We ran HSE06 on K$_2$GeBr$_4$ (I4/mmm) and found that its mean electron effective mass is 0.20 electron masses.
When MgTe (F$\bar{4}$3m) (biaxially strained by -0.5% in the (110) plane) is calculated with HSE06@PBE, the calculated smallest direct gap is 3.237 eV. When unstrained MgTe (F-43m) is measured, the band gap is 3.5 eV (quoted in the Experimental column of Table 1).
When HfZrCu$_2$Ga$_2$ (P$\bar{6}$m2) (P$\bar{6}$m2 ordering, 75% unlike pairs) is calculated with r2SCAN+rVV10, the density of states within about 0.4 eV of the Fermi level is 0.468 states/eV per atom.
We ran PBEsol on Ga$_3$AlP$_2$SbAs (P1) (pressurized to 1 GPa) and found that its volume is 22.4 Å³ per atom.